Benchmark for UV2O6 (P-31m)

Lattice constant a
- calculated, DFT-PBEsol: 4.927 Å
- expt.: 4.986 Å (diffraction)

Lattice constant c
- calculated, DFT-PBEsol: 4.808 Å
- expt.: 4.755 Å (diffraction)